We ran DFT (PBEsol) on TiGe$_2$O$_6$ in C222 and found that its ΔH$_f$ is -2.12 eV/atom.
We ran MACE-MPA-0 (machine-learned potential) on a neutral Al vacancy (site 3 of 4) in InAlP2 in R3m (48-atom cell, from the pure elements) and found that its formation enthalpy is 3.86 eV.
When Pt$_4$Se$_4$Te$_3$S in P3m1 is calculated with PBE+D3(BJ), the density ρ is 9.891 g/cc, the mean NN distance is 2.536 Å, the cell length a is 7.709 Å, the lattice constant c is 4.929 Å, the mean interatomic distance between tellurium and its 3 nearest neighbouring atoms is 2.657 Å and the mean interatomic distance between sulfur and its 3 nearest neighbouring atoms is 2.419 Å.
When Bi substituting for Sn (site 1 of 2) in SnPtS4 in P3m1 (1 in 6) is calculated with PBE+D3(BJ), the cell length a is 3.623 Å, the lattice constant c is 21.70 Å, the average nearest-neighbor distance at the 6-coordinate dopant site is 2.707 Å and the change in cell volume per atom is 0.500 %.
We ran DFT (PBE) on substitutional carbon on the nitrogen site (C$_{N}$) (site 2 of 2) in β-trisilicon tetranitride (1 in 16) and found that its substitution energy E$_{sub}$ is 3.42 eV.
We ran MACE-MPA-0 (machine-learned potential) on InScAl2O6 in P21/c and found that its ΔH$_f$ is -2.75 eV/atom.
We ran LAK on Sn2Pb2SSe2Te in Pmmm and found that its volume is 31.1 A^3/atom.
We ran DFT (PBEsol) on SnPbS$_2$ in P4/mmm and found that its bulk modulus is 62 GPa.
We ran r2SCAN meta-GGA on beta-molybdenum monoboride in Cmcm and found that its volume is 10.3 A^3/atom. Experiment gives MoB (I41/amd) a volume of 10.23 Å³/atom (diffraction).
When the (001) surface of rutile HfO2 in P42/mnm (4.8 Å film) is calculated with HSE06@PBE, the valence band maximum below the vacuum level is 5.96 eV.
When substitutional cadmium on the yttrium site (Cd$_{Y}$) in Ga$_3$YN$_4$ in P$\bar{4}$3m (1 in 4) is calculated with rVV10, the total spin moment per cell is 0.999 μB and the maximum atom-resolved spin moment is 0.117 μB.
When a nanosheet of InGa$_5$Te$_6$ in Cm (1 layer) is calculated with r2SCAN+D3(BJ), the ΔH$_f$ is -0.36 eV/atom.